{"formula": "LiAu5Zn2", "sg": "#55", "xc": "r²SCAN", "E_form [eV per atom]": -0.28}
{"formula": "CdBe4Te5", "sg": "I-4", "xc": "the study of doping limits (r²SCAN+rVV10, against HSE06's band edges)", "p-type dopability limit above the valence band edge [eV]": -0.71, "n-type dopability limit below the conduction-band minimum (CBM) [eV]": 0.90}
{"formula": "ilmenite-type ZnSiO3", "xc": "a hybrid's calculation of manganese's light (HSE06 ΔSCF on r²SCAN+U's structure, scaled to measurement)", "Mn²⁺ emission energy [eV]": 1.899}
{"formula": "Ti2ZnC MAX phase", "xc": "r²SCAN", "cell volume per atom [Å³/atom]": 13.7}
{"formula": "SrPbS2", "sg": "#129", "xc": "r²SCAN", "mass density [g cm⁻³]": 5.49, "E_coh per atom [eV per atom]": 4.19}
{"formula": "CaPd2As", "sg": "Pnma", "xc": "GGA-PBEsol", "bulk modulus [GPa]": 107}
{"formula": "Sc6IrO12", "sg": "#148", "xc": "HSE", "calculated E_g (direct) [eV]": 2.13}
{"formula": "PdCu5Ga2(201)", "sg": "#55", "xc": "r²SCAN", "work function Φ [eV]": 4.80}
{"formula": "Cd3BeS4", "sg": "#121", "xc": "the study of doping limits (r²SCAN+rVV10, against HSE06's band edges)", "n-type dopability limit below the conduction-band minimum (CBM) [eV]": -0.28, "p-type dopability limit above the valence band edge [eV]": 0.00, "lower of the n-type and p-type doping limits [eV]": -0.28}
{"formula": "Ac3P2S(001)", "sg": "#71", "xc": "GGA-PBEsol", "surface energy per unit area [J/m2]": 0.91}
{"formula": "MgZn3O4", "sg": "#31", "xc": "r²SCAN+rVV10", "cell volume per atom [Å³/atom]": 11.7}
{"formula": "Be35WSe36", "sg": "#156", "xc": "r²SCAN", "bulk modulus [GPa]": 79}
{"formula": "PbGe3Se4", "sg": "Pm", "xc": "G0W0 with spin-orbit coupling", "calculated energy band gap [eV]": 1.02}
{"formula": "MgAl(HAsO4)(AsO4)·2H2O", "sg": "P21", "case": "(10-2) surface", "xc": "r²SCAN+rVV10", "valence band maximum below the vacuum level [eV]": 7.53}
{"formula": "HfTe3", "sg": "#11", "xc": "vdW-DF-cx", "E_form [eV per atom]": -0.64}
{"formula": "Hf5Al3C", "sg": "#193", "xc": "r²SCAN", "magnetization M [μB/atom]": 0.00}
{"formula": "Mg7Pt2Au2(100)", "sg": "#44", "xc": "r²SCAN", "surface energy per unit area [J/m2]": 1.10}
{"formula": "Y3GeN", "sg": "#63", "case": "neutral point defect Vac_N", "xc": "r²SCAN", "vacancy-induced change in total magnetic moment [Bohr magnetons]": 0.00}
{"formula": "CdHfO3", "sg": "Pnma", "xc": "r²SCAN", "mass density [g cm⁻³]": 9.05, "formation energy with respect to competing phases [meV atom⁻¹]": 18, "E_coh per atom [eV per atom]": 5.96}
{"formula": "BaNdGaO4", "sg": "#19", "experiment": "volume = 14.85 Å³/atom (diffraction)", "xc": "HSE", "cell volume per atom [Å³/atom]": 14.8}
{"formula": "Zn2TeSe", "sg": "#122", "case": "neutral point defect Vac_Zn", "xc": "r²SCAN+rVV10", "vacancy-induced change in total magnetic moment [Bohr magnetons]": 1.02}
{"formula": "GaTi4N3", "sg": "#194", "xc": "GGA-PBEsol", "bulk modulus [GPa]": 218}
{"formula": "Cu3Au-type Ni3Sn", "xc": "r²SCAN", "root-mean-square band velocity at E_F [10⁵ m/s]": 1.55, "ħω_p,a [eV]": 1.74, "ω_p (E ∥ b) [eV]": 1.74, "ω_p (E ∥ c) [eV]": 1.74}
{"formula": "Sr2AgO2Cl", "sg": "#166", "xc": "r²SCAN", "bulk modulus [GPa]": 55}
{"formula": "Ti3GaC2 MAX phase", "xc": "r²SCAN", "bulk modulus [GPa]": 173}
{"formula": "Ca2Pd3Au4", "sg": "Fmmm", "case": "(001) surface", "xc": "r²SCAN", "work function Φ [eV]": 4.47}
{"formula": "wurtz-stannite Ag2CdGeS4", "experiment": "density = 4.8334 g/cm³ (orthorhombic, Pmn2_1, X-ray density)", "xc": "r²SCAN", "mass density [g cm⁻³]": 4.78, "formation energy with respect to competing phases [meV atom⁻¹]": -10, "E_coh per atom [eV per atom]": 3.26}
{"formula": "Sr3GaO", "sg": "Pm-3m", "xc": "r²SCAN", "cell volume per atom [Å³/atom]": 26.9}
{"formula": "RbPd2Te3", "sg": "#166", "xc": "r²SCAN", "magnetization M [μB/atom]": 0.00}
{"formula": "Bi15Sc16NbO48", "sg": "#1", "xc": "r²SCAN", "cell volume per atom [Å³/atom]": 13.6}
{"formula": "YGe3", "sg": "Cmcm", "case": "(021) surface", "xc": "r²SCAN", "work function Φ [eV]": 4.49}
{"formula": "Dy3Ag3Bi4", "sg": "#220", "xc": "r²SCAN", "mass density [g cm⁻³]": 10.60, "formation energy with respect to competing phases [meV atom⁻¹]": 126}